Computed values

| Formula | Space group | Case | experiment | Functional | Result |
|---|---|---|---|---|---|
| ordered AgAl0.5Ga0.5S2 | P3m1, trigonal | 3 + 3 superlattice | - | HSE | volume 18.7 Å³/atom |
| BaAgSb | P63/mmc | - | - | PET-OMat-S (machine-learned potential) | elastic constant C44 21.20 GPa; Poisson's ratio (Hill average) 0.238; longitudinal speed of sound in a polycrystal 3.308 km/s; transverse speed of sound in a polycrystal 1.940 km/s; elastic Debye temperature 200.7 K |
| HfSSe | - | atomically thin sheet, two layers, parallel, Se over Hf | - | r2SCAN+D3(BJ) | binding energy of the two layers 0.287 J/m² |
| TaMoV2C2 | Pm, monoclinic | - | - | OFR2 | density of states within about 0.4 eV of the Fermi level 0.535 states/eV per atom |
| Ga2B2P3Sb | P3m1, trigonal | - | - | r²SCAN | density of states within about 0.4 eV of the Fermi level 0.191 states/eV per atom |
| Al2B2N3Sb | R3m | - | - | r2SCAN+rVV10 | density 4.380 g/cm³; mean distance to the nearest neighbour 1.786 Å; lattice constant a 2.842 Å; lattice constant c 38.91 Å; mean distance from Al to its nearest neighbour 1.861 Å |
| rutile SnO2 | P42/mnm | - | volume 11.91 Å³/atom (diffraction) | HSE | volume 12.1 Å³/atom |
| LiLuPdGe | F-43m | - | - | GGA-PBEsol | electron effective mass 0.33 m_e |
| ordered Cs0.5Rb1.5PtSb2 | Amm2, orthorhombic | - | - | GGA-PBEsol | electron effective mass 0.20 m_e |
| TaNbAl6 | P4/nmm | 2 + 2 superlattice | - | HSE | calculated band gap 0.00 eV |
| ordered Al0.5Ga0.5Te | P4/mmm, tetragonal | 1 + 1 superlattice | - | HSE | calculated band gap 0.00 eV |
| PdPt2NiSi2 | P3m1 | - | - | MACE-MPA-0 (machine-learned potential) | formation energy -0.57 eV/atom |
| Li2MnBr2Cl2 | Pmm2, orthorhombic | 2 + 2 superlattice | - | r²SCAN | formation energy -1.75 eV/atom |
| LiYbAg2SbP | P3m1, trigonal | 1 + 1 superlattice | - | PET-OMat-S (machine-learned potential) | elastic Debye temperature 227.8 K |
| Cu3Ag3In2 | R-3m, rhombohedral | 2 + 2 superlattice | - | SG4 | formation energy 0.01 eV/atom |
| Cu2InGaO4 | R-3m | 1 + 1 superlattice | - | PBEsol+U | electron effective mass 0.34 m_e |